DFT results

With optB88-vdW, we obtain for PtS2SeSn in #12 (biaxially strained by -0.75% in the (010) plane) a volume of 25 Å³ per atom. With PBEsol, we obtain for AlCo3Pt2 in #10 a volume of 12 Å³ per atom. Calculations on GaIn4As3P2 in R3m (at 3 GPa) with SG4 yield a volume of 25 Å³ per atom. With PET-OMAD-S (machine-learned potential), we obtain for SSc2Se3Tl2 in #156 a volume of 24 Å³ per atom. With HSE06, we obtain for AgAl2YZn in #107 a volume of 19 Å³ per atom. Calculations on OTi6 in #162 (under uniaxial strain of +1% in the [11-20] direction) with r2SCAN yield a volume of 15 Å³ per atom. Experimentally, unstrained OTi6 (P-31m) has a volume of 15.43 Å³/atom (diffraction). Calculations on CdTe5 in #10 with PBEsol yield a volume of 30 Å³ per atom. With rVV10, we obtain for SSeSn2Te2 in #6 (remark: doubtful: it relaxed to a cell whose proportions differ from the given one's by over 8%) a volume of 29 Å³ per atom. Calculations on Cs2CdSnCl6 in Fm-3m with BEEF-vdW yield a volume of 34 Å³ per atom. Calculations on AgPt3Ru2 in #123 with r2SCAN yield a volume of 15 Å³ per atom. With PBEsol, we obtain for Cd3HgSSe2Te in #8 a volume of 29 Å³ per atom. With MACE-MPA-0 (machine-learned potential), we obtain for Ca2AgAs in Fm-3m a volume of 24 Å³ per atom. With r2SCAN, we obtain for BiC2InY6 in #225 a volume of 24 Å³ per atom. Calculations on ordered PbSe0.5Te0.5 in #129 (biaxially strained by +0.8% in the (001) plane) with r2SCAN+rVV10 yield a volume of 32 Å³ per atom. With HSE06, we obtain for GaLiS2 in #122 a volume of 20 Å³ per atom. In the lab, GaLiS2 (Pna21) shows a volume of 19.90 Å³/atom (diffraction). Calculations on hexagonal close-packed Zn (hcp (A3) input geometry) with MS1 yield a volume of 14 Å³ per atom. As measured, Zn (P63/mmc) has a volume of 15.21 Å³/atom (diffraction).